When SnP2S6 (space group R3, rhombohedral) is calculated with DFT-HSE06, the formation enthalpy is -0.32 eV/atom.

Experimentally, Ta3Ba4LiO12 (8H) has a static permittivity of 28 (polycrystal, 298 K). We ran DFT-r2SCAN on Ta3Ba4LiO12 (space group P63mc, hexagonal) and found that its static relative permittivity is 36.8.

Experimentally, Be3Al2Si6O18 (P6/mcc) has a volume of 11.64 Å³/atom (diffraction). When beryllium aluminum silicate (Be3Al2Si6O18) (space group P6/mcc, hexagonal) is calculated with vdW-DF2, the cell volume per atom is 12.2 A^3/atom.

Experiment gives HfGeO4 (I41/a) a volume of 10.34 Å³/atom (diffraction). We ran MS2 on scheelite hafnium germanate and found that its cell volume per atom is 10.3 A^3/atom.